DFT results

- Cd$_{2}$Zn$_{3}$S$_{2}$Se$_{3}$ (space group R3m), -1% biaxial strain parallel to (11-20): Stillinger-Weber (force field) mean atomic volume 23 A^3/atom
- fluorite-type PtAl2 (space group Fm-3m), -3.6% uniaxial strain along [001], other dimensions held: DFT-LDA (remark: without LO-TO splitting) highest-frequency Γ mode without LO–TO splitting 346 cm-1
- Be$_{4}$SO$_{3}$ (space group Amm2): HISS theoretical VBM–CBM gap 4.9 eV
- Au2NiGa (space group P4/mmm): r2SCAN meta-GGA electronic density of states near the Fermi level (within about 0.2 eV) 0.454 states/eV per atom, avg. Fermi velocity v$_{F}$ 5.312 10⁵ m/s, Voigt–Reuss–Hill shear modulus 32.12 GPa, modulus of elasticity (Hill average) 90.28 GPa, elastic constant C$_{11}$ 215.0 GPa, elastic constant C$_{12}$ 111.0 GPa
- Cu3SbS4 (space group P-43m): r2SCAN meta-GGA unit-cell parameter a 5.373 Å, ρ 4.717 g/cm^3, average nearest-neighbor distance 2.308 Å, minimum first-shell coordination distance d$_{min}$ of Cu 2.286 Å, longest Cu–X distance (X = first-shell neighbor) 2.286 Å; vs lab value: Cu3SbS4 (famatinite, I-42m): density = 4.687 g/cm³ (298 K, mineral, pycnometric)
- V5Cu (space group Cmmm): DFT (PBEsol) lowest q = 0 optical phonon frequency ν$_{opt}$ (minus sign if imaginary) 141.6 cm-1
- Ag$_{3}$TaSSe$_{3}$ (space group R3m), (0001) plane strained biaxially by -2.25%, remaining dimensions unchanged: r2SCAN meta-GGA (remark: doubtful: two programs disagree under PBEsol) birefringence n$_{∥}$ − n$_{⊥}$ relative to the optic axis 0.046
- LiSr$_{2}$AgO$_{4}$ (space group P4/mmm), -1.5% [001] uniaxial strain: r2SCAN meta-GGA theoretical VBM–CBM gap 1.1 eV
- ZnN (space group F-43m): HSE06 hybrid DFT mean atomic volume 12 A^3/atom
- W$_{3}$Te (space group Pm-3n), at the lattice parameters of Nb$_{3}$Te: HSEsol+SOC theoretical VBM–CBM gap 0.0 eV
- LaLuV$_{2}$O$_{8}$ (space group I-4m2): HSE06 hybrid DFT (remark: doubtful: it includes the strain energy of another functional's geometry) alloy formation enthalpy from the I41/amd parent compounds LaVO$_{4}$ and LuVO$_{4}$ 25.72 meV atom⁻¹
- Cu3Au-type Cu$_{3}$Pt: HSE06 hybrid DFT electronic density of states near the Fermi level (within about 0.4 eV) 0.249 states/eV per atom, highest Γ-point phonon frequency of the simulation cell 236.3 cm-1
- Sc$_{2}$Ga$_{3}$AlN$_{6}$ (space group Cmmm): r2SCAN meta-GGA average electron effective mass 0.27 m_0
- YZr2Au (space group P4mm), on the lattice of YZr2Ni: SCAN electronic density of states near the Fermi level (within about 0.2 eV) 0.999 states/eV per atom, avg. Fermi velocity v$_{F}$ 2.415 10⁵ m/s
- zinc-blende GaN, +0.75% [111] uniaxial strain: TM theoretical VBM–CBM gap 1.7 eV; vs lab value: unstrained GaN (zincblende, F-43m): band gap = 3.28 eV
- GaCl$_{3}$ (space group R-3), P = 3 GPa: r2SCAN meta-GGA theoretical min. direct gap 4.457 eV
- KTlIn2Cl4 (space group P2/m): DFT (PBEsol) (remark: without LO-TO splitting) highest-frequency Γ mode without LO–TO splitting 152 cm-1
- CuIn (space group P6/mmm): DFT (PBEsol) lowest q = 0 optical phonon frequency ν$_{opt}$ (minus sign if imaginary) 56.61 cm-1
- half-Heusler TiCoSb (space group F-43m), +2.4% biaxial strain parallel to (001): DFT (PBEsol) (remark: without LO-TO splitting) highest-frequency Γ mode without LO–TO splitting 263 cm-1; vs lab value: unstrained TiCoSb (half-Heusler, F-43m): highest zone-centre phonon = 264 cm⁻¹ (300 K, Raman spectroscopy)
- ScRhNiIn (space group F-43m): DFT (PBEsol) lowest q = 0 optical phonon frequency ν$_{opt}$ (minus sign if imaginary) 135.0 cm-1
- Cd$_{2}$OS (space group P3m1), P = 1.5 GPa: SevenNet-l3i5 (machine-learned potential) lowest q = 0 optical phonon frequency ν$_{opt}$ (minus sign if imaginary) 40.93 cm-1
- AlGa$_{2}$P$_{2}$Sb (space group Cm): DFT (PBEsol) average electron effective mass 0.24 m_0
- Ti2TaS5Se (space group P3m1): r2SCAN+D3(BJ) theoretical VBM–CBM gap 0.0 eV
- Ga4PAs2N (space group Amm2): GFN1-xTB (tight binding) mean atomic volume 21 A^3/atom